Calculated properties

r²SCAN run on tetragonal intermetallic Ta₈Rh (space group No. 139) finished: volume = 17.5 Å^3/atom
G0W0 from r2SCAN (with r2SCAN's spin-orbit coupling added) run on orthorhombic barium yttrium silver selenide (BaYAgSe₃) (space group No. 63) finished: theoretical G0W0+SOC direct band gap = 2.74 eV, theoretical minimum direct gap minus fundamental gap from G0W0 with spin-orbit coupling = 0.31 eV
HSE06 run on triclinic NaTbSi₂O₆ (space group No. 2) (remark: 4f moments left out) finished: net magnetic moment μ = 0.00 μ_B/atom
r²SCAN run on orthorhombic Zr₃O₃N₂ (space group No. 63) finished: volume = 14.3 Å^3/atom
r²SCAN run on trigonal Ti₈In₄CN₃ (space group No. 164), v_N⁰ finished: vacancy-induced change in total magnetic moment = 0.00 μ_B
r²SCAN run on orthorhombic cesium zinc sulfide (Cs₂Zn₃S₄) (space group No. 72) finished: ΔH_f = -1.17 eV atom⁻¹
r²SCAN run on marcasite FeTe2 (space group Pnnm) finished: volume = 21.2 Å^3/atom [observed: volume = 21.44 Å³/atom (diffraction)]
the study of a defect in DD-RSH-CAM (with r2SCAN+rVV10's lattice and size correction) run on hexagonal calcium tin phosphide (CaSn₂P₂) (space group No. 194), v_P finished: acceptor charge transition level (CTL) of the defect above E_V in DD-RSH-CAM = 0.62 eV, depth of the deepest anion vacancy level from the nearest band edge (DD-RSH-CAM) = 0.30 eV, DD-RSH-CAM donor ionization energy = 0.56 eV